DFT results

vdW-DF predicts that C3HfNb2W [R3m, rhombohedral] (external pressure of 1.5 GPa) has a mean atomic volume of 13 Å3/atom.

HLE17 gives Cl3Si [R-3, rhombohedral] (under biaxial strain of -1.6% in the (0001) plane) a calculated E_gap of 6.0 eV.

WC predicts that Ag2BaSe2SnTe2 [Fmm2, orthorhombic] has a calculated E_gap of 0.0 eV.

DFT-r2SCAN predicts that Ti5Ge3O [P63/mcm] has a calculated E_gap of 0.0 eV.

In experiments on In2O3 (R-3c), the volume is 12.61 Å³/atom (diffraction). DFT-PBEsol gives In2O3 [Cmc21] a mean atomic volume of 19 Å3/atom.

TASK predicts that Ag3Na2P2Rb [R-3m, rhombohedral] has a mh* (harmonic average over directions) of 0.338 m_0.

Experimentally, unstrained LaLuO3 (perovskite, Pnma) has a static permittivity of 22 (single crystal). DFT-PBEsol gives LaLuO3 [P3m1, trigonal] (+1.5% uniaxial strain parallel to [11-20]) a static relative permittivity of 21.

r²SCAN+rVV10 gives Ni5Al6 [Immm] a mean atomic volume of 12 Å3/atom.

PET-OMat-S (machine-learned potential) gives Cd2N4NbW [P-6m2, hexagonal] (external pressure of 7.5 GPa) a mean atomic volume of 11 Å3/atom.

DFT-HSE06 gives MgCdZnSe3 [P63mc] (at 6 GPa) a calculated E_gap of 2.4 eV.

SevenNet-0 (machine-learned potential) predicts that Mg2HgCdTe4 [P3m1] has a second-order elastic constant C44 of 9.65 GPa, a νH of 0.363, a polycrystalline longitudinal sound velocity of 3.166 km/s, a polycrystalline transverse sound velocity of 1.468 km/s and an elastic-constant Debye temperature TD of 149.7 K.

HSE06+D3 gives C7H8As2O2 [Cc] a mean atomic volume of 11 Å3/atom.

PET-OMat-S (machine-learned potential) predicts that C3GeSi [Imm2, orthorhombic] has a B0 of 185 GPa.

MS1 predicts that Ir2MgPb2 [Pmmn, orthorhombic] has a calculated E_gap of 0.0 eV.

MACE-MPA-0 (machine-learned potential) predicts that GeLa4O10Zr [Amm2, orthorhombic] has a ΔEf of -3.2 eV per atom.

BEEF-vdW gives BaGeK2SSe3 [P1, triclinic] a mh* (harmonic average over directions) of 1.524 m_0.

DFT-HSE06 predicts that AsCd6K3P5Rb3 [P31m, trigonal] has a ΔEf of -0.4 eV per atom.

MS-B86bl gives Sr2AuGa [R3m] a calculated E_gap of 0.0 eV.

PET-MAD-S 1.6 (machine-learned potential) predicts that ordered In0.25Al0.75As0.5Sb0.5 [P3m1, trigonal] has a lowest q = 0 optical phonon frequency ν_opt (minus sign if imaginary) of 37.35 cm^-1.

PBEsol+SOC predicts that Sc5Mn4Cu [P4/mmm] has a N(E) within ~0.2 eV of EF of 1.318 states/eV per atom, a largest local spin magnetic moment μ_spin of 2.239 μ_B and a maximum on-site orbital magnetic moment (absolute value) of 0.023 μ_B.

MACE-MPA-0 (machine-learned potential) predicts that Y3As2Bi [P-3m1] (P3m1 order with 33% unlike pairs) has a ΔEf of -1.3 eV per atom.

DFT-HSE06 gives Cu2HgS2SeSiTe [P1, triclinic] (under biaxial strain of -3% in the (001) plane) a lattice parameter a of 5.546 Å, a b of 5.554 Å, a unit-cell edge length c of 6.820 Å, a theoretical density of 5.965 g/cm^3, a mean distance to the closest neighbouring atom of 2.300 Å and a smallest first-neighbour distance of tellurium of 2.494 Å.

DFT-HSE06 gives FGeSr [R-3m, rhombohedral] a lattice parameter a of 4.087 Å, a unit-cell edge length c of 26.17 Å, a theoretical density of 4.718 g/cm^3, a mean distance to the closest neighbouring atom of 2.533 Å, a smallest first-neighbour distance of strontium of 2.517 Å and a longest Sr bond length in the first coordination shell of 2.521 Å.

DFT-r2SCAN gives Bi2GeO5 [Cmc21, orthorhombic] (+3% (001) biaxial strain, out-of-plane dimension fixed) a mean distance to the closest neighbouring atom of 1.961 Å, a smallest first-neighbour distance of germanium of 1.749 Å and a longest Ge bond length in the first coordination shell of 1.802 Å.

DFT-r2SCAN gives CrNV [P-31m, trigonal] a ΔEf of -0.7 eV per atom.

DFT-PBEsol gives Hf4ScGaN2 [P-6m2] a ΔEf of -1.1 eV per atom.

DFT-PBEsol predicts that AuNi4Ti [F-43m, cubic] (external pressure of 5 GPa) has a N(E) within ~0.2 eV of EF of 0.627 states/eV per atom.

r²SCAN+D3(BJ) gives C6H18Si2Se [C2/c, monoclinic] an electron effective mass of 0.50 m_0.

r²SCAN+rVV10 predicts that KAsHf2O6 [Amm2] has an electron effective mass of 1.24 m_0.

PBEsol+DMFT predicts that IrPd2 [I4/mmm, tetragonal] has a largest long-lived d-shell local moment in the paramagnetic state of 0.062 μ_B, a maximum instantaneous local moment of a d shell of 0.768 μ_B and a mass enhancement m*/m of 1.060.

DFT-PBEsol gives INiO6Rb [P312, trigonal] (remark: doubtful) a mh* (harmonic average over directions) of 4.171 m_0.

DFT-r2SCAN gives PdNiIn2Bi [P3m1] (+2.25% biaxial strain in the (10-10) plane) (remark: doubtful) a ΔE vs. the undeformed cell of 4.619 meV per atom.